First-principles data

HSE06+D3(BJ) gives MgSnO3 (P21/m) an atomic volume of 13 A^3/atom.
DFT-LDA gives O6PtSeSr (P312) a reciprocal of the direction-averaged inverse hole effective mass of 3.637 mₑ.
r2SCAN meta-GGA predicts that phosphorus pentaselenide (Fdd2) (lattice parameters set to As2Se5 values) has a calculated smallest direct gap of 2.349 eV.
HSE06 hybrid DFT predicts that LaEuPo2 (P4/mmm) (remark: without LO-TO splitting) has a maximum zone-center phonon frequency (no LO-TO splitting) of 121 cm-1.
LDA (VWN) gives Ga2MgSrZn2 (P-3m1) a N(E) within ~0.2 eV of EF of 0.394 states/eV per atom.
GGA-PBEsol gives MnIr2Al3 (P4/mmm) a total magnetic moment per atom of 0.3 μB per atom.
GGA-PBEsol gives PtCo3 (Pm-3m) a N(E) within ~0.2 eV of EF of 1.215 states/eV per atom, a mean magnitude of the group velocity on the Fermi surface of 3.291 10⁵ m/s, a spin polarization ratio near the Fermi energy of -63.86 %, a Hill-averaged shear modulus GH of 112.7 GPa, a Hill Young's modulus EH of 291.7 GPa and an elastic constant C11 of 321.7 GPa.
r2SCAN+rVV10 gives CdNTi2 (Cmcm) (lattice parameters set to Zr2CdN values) a N(E) within ~0.2 eV of EF of 0.724 states/eV per atom.
PBEsol+D3(BJ) predicts that Al2In4PSb5 (P3m1) has an atomic volume of 30 A^3/atom.
HSE06 hybrid DFT gives AgHg2Mg2Zn (C2/m) a calculated VBM–CBM gap of 0.0 eV.
GGA-PBEsol predicts that AlGaS5 (I-4) has a bulk modulus B of 30 GPa.
SevenNet-l3i5 (machine-learned potential) predicts that Hf2RuZn (Fm-3m) has a bulk modulus B of 142 GPa.
B3PW91 gives AsCuIn2Se2 (I-4m2) a calculated smallest direct gap of 0.594 eV.
HSE12s gives BaCu2Ni3 (P6/mmm) a minimum optical phonon frequency ω_min at the Γ point (imaginary modes negative) of 45.18 cm-1.
PET-MAD-S 1.6 (machine-learned potential) gives CuLiP2 (C2/m) a Hill-averaged shear modulus GH of 22.34 GPa, a Hill Young's modulus EH of 56.48 GPa, a νH of 0.264, a longitudinal acoustic velocity (polycrystalline average) of 4.756 km s⁻¹, an aggregate shear-wave velocity VS of 2.693 km s⁻¹ and a Debye temperature (elastic) of 341.2 K.
LAK gives NOP (P32) (remark: doubtful: it includes the strain energy of another functional's geometry) an E_f of -1.3 eV/atom. In the lab, NOP (alloy, I-42d) shows a formation enthalpy of -1.284 eV/atom (298 K, high-temperature solution calorimetry in sodium molybdate melt).
HSE06 hybrid DFT predicts that BaZrN2O8 (P-3m1) has an E_f of -1.3 eV/atom.
HSE06 hybrid DFT gives AgF6LiPb (P312) an atomic volume of 15 A^3/atom.
HSE06 hybrid DFT gives Ag2SeSnTe2 (Cmc21) a conduction-band effective mass of 0.08 mₑ.
GGA-PBEsol predicts that Ga2PN (P4/mmm) (-2.4% biaxial strain in the (001) plane) has a N(E) within ~0.2 eV of EF of 0.376 states/eV per atom, a mean magnitude of the group velocity on the Fermi surface of 5.737 10⁵ m/s, a strain energy of 15.01 meV/atom and a mean biaxial stress (tension positive) of -7.943 GPa.
PET-MAD-S 1.6 (machine-learned potential) predicts that ordered Hf1.5Zr0.5Pd (P4mm) has an atomic volume of 19 A^3/atom.
HSE06 hybrid DFT predicts that A15 GeV3 (sheared by +1.2% between the [001] and [110] axes) has a N(E) within ~0.2 eV of EF of 0.967 states/eV per atom, a strain energy of -0.348 meV/atom and a shear stress of 0.209 GPa.
GGA-PBEsol gives ordered W0.5Mo0.5Ge0.25Si1.75 (P4mm) an atomic volume of 14 A^3/atom.
MACE-MPA-0 (machine-learned potential) predicts that PtNi2Pb (I-4m2) has a bulk modulus B of 143 GPa.